chalcopyrite silver selenogallate (biaxial ε∥ = -1.2%, (001) plane) was studied in DFT-PBE, where its theoretical direct gap Eg,dir equals 0.206 eV. In experiments on unstrained AgGaSe2 (I-42d), the band gap is 1.77 eV (optical transmission edge).
Ga2AlAs3 [No. 119] was studied in GFN1-xTB (tight binding), where its G_Hill equals 28.70 GPa, its E_VRH equals 74.07 GPa, its elastic tensor component C11 equals 102.1 GPa, its elastic tensor component C12 equals 28.63 GPa, its elastic tensor component C13 equals 46.13 GPa and its elastic tensor component C33 equals 83.62 GPa.
Within AM05, LiSrTiH6 [No. 216] (uniaxial strain ∥ [111]: -2%) is found to have a maximum spin magnetic moment on a single atom of 0.779 μB.
Within DFT-PBE, Nb5Ga13 [No. 65] (under uniaxial strain of -3% in the [001] direction, other dimensions fixed) is found to have a theoretical E_gap of 0.00 eV.
beryllium silicon nitride [No. 156] was studied in PET-OMat-S (machine-learned potential), where its relative total energy (P-6m2 phase taken as zero) equals -950.7 meV/atom.
magnesium metastannate [No. 99] was studied in DFT (LDA), where its V/N equals 13.2 Å3/atom.
Within AM05, barium metatitanate [No. 87] (biaxial ε∥ = -1%, (001) plane) is found to have a directional harmonic mean hole mass ⟨1/mh*⟩⁻¹ of 2.096 mₑ.
In2PAs [P-4m2] was studied in DFT-PBEsol, where its mass per unit volume equals 5.202 g/cc, its mean NN distance equals 2.584 angstrom, its lattice parameter a equals 4.232 angstrom, its unit cell dimension c equals 11.96 angstrom and its avg. NN distance at the In site (4 neighbors) equals 2.591 angstrom.
LiAlPtSn [F-43m] was studied in DFT-PBEsol, where its V/N equals 16.0 Å3/atom.
K6FeBi5 [No. 59] was studied in DFT-PBE, where its lattice parameter a equals 5.635 angstrom, its b-axis lattice constant equals 15.29 angstrom and its unit cell dimension c equals 11.71 angstrom.
Within DFT (LDA), Mg3ZnO4 [P4/mmm] (-3% uniaxial strain along [001]) (remark: without LO-TO splitting) is found to have a highest-frequency Γ mode without LO–TO splitting of 663 cm⁻¹.
CdZn2O3 [No. 8] (uniaxial strain ∥ [100]: +3%) was studied in DFT-PBEsol, where its V/N equals 13.3 Å3/atom.
Within GW (G0W0@PBE), MgPbSSe [No. 156] is found to have a theoretical direct gap Eg,dir of 2.678 eV.
Within DFT-PBEsol, rutile-type iridium(IV) oxide (uniaxial strain ∥ [001]: +1%) (remark: without LO-TO splitting) is found to have a highest-frequency Γ mode without LO–TO splitting of 748 cm⁻¹. When unstrained IrO2 (rutile, P42/mnm) is measured, the highest zone-centre phonon is 752 cm⁻¹ (Raman scattering).
Within DFT (LDA), B27-titanium monoboride (biaxial ε∥ = -0.5%, (001) plane) is found to have a lattice parameter a of 5.981 angstrom, a b-axis lattice constant of 2.993 angstrom, a unit cell dimension c of 4.502 angstrom, a mass per unit volume of 4.835 g/cc, a mean NN distance of 2.043 angstrom and a smallest first-neighbour distance of boron of 1.779 angstrom. In the lab, TiB (Pnma) shows a = 6.12, b = 3.06, c = 4.56 Å (diffraction, on the paper's own axes). In the lab, unstrained TiB (Pnma) shows a density of 4.57 g/cm³.
PdAu [No. 166] (biaxial ε∥ = +3.6%, (10-10) plane) was studied in DFT-PBEsol, where its density of states within about 0.2 eV of the Fermi energy equals 0.651 states/eV per atom, its mean Fermi velocity ⟨vF⟩ equals 5.143 10⁵ m/s, its strain energy equals 24.42 meV/atom and its average in-plane stress (σxx + σyy)/2 (tensile > 0) equals 6.905 GPa.
tetragonal zirconium oxide sulfide [No. 129] was studied in DFT-PBE, where its theoretical direct gap Eg,dir equals 0.790 eV.
Within rev-vdW-DF2, Ge2Ga2Te5 [P-3m1] (+3% biaxial strain in the (0001) plane) (remark: doubtful) is found to have a density of states within about 0.2 eV of the Fermi energy of 0.415 states/eV per atom and a strain energy of 9.864 meV/atom.
Sn4S3Se5 [No. 8] (50% unlike-species pairs, Cm ordering) was studied in PET-OMat-S+D3(BJ) (machine-learned potential), where its relative energy vs. the Cm ordering with 46% heteroatomic pairs equals 1.515 meV/atom.
chalcopyrite CGSe [No. 122] (uniaxial strain ∥ [110]: -1%) was studied in DFT-PBEsol, where its average lateral strain equals 0.301 %.
Sc2InGaO6 [No. 187] was studied in DFT (r2SCAN), where its theoretical E_gap equals 2.95 eV.
Within DFT-PBEsol, α-elemental magnesium (biaxial ε∥ = +3%, (10-10) plane) (remark: without LO-TO splitting) is found to have a highest-frequency Γ mode without LO–TO splitting of 235 cm⁻¹. In experiments on unstrained Mg (hcp, P63/mmc), the highest zone-centre phonon is 7.23 THz (290 K, Γ3+ mode, from force-constant fit to measured phonon data).
In2GaAlS6 [No. 187] was studied in SevenNet-0+D3(BJ) (machine-learned potential), where its elastic tensor component C44 equals 31.98 GPa, its ν (Hill average) equals 0.390, its longitudinal acoustic velocity (polycrystalline average) equals 4.958 km s⁻¹, its transverse wave speed cT in a polycrystalline solid equals 2.106 km s⁻¹ and its ΘD (elastic) equals 257.5 K.
Na2CdGeO4 [Pmm2] was studied in DFT-PBE, where its ΔEf equals -1.29 eV atom⁻¹.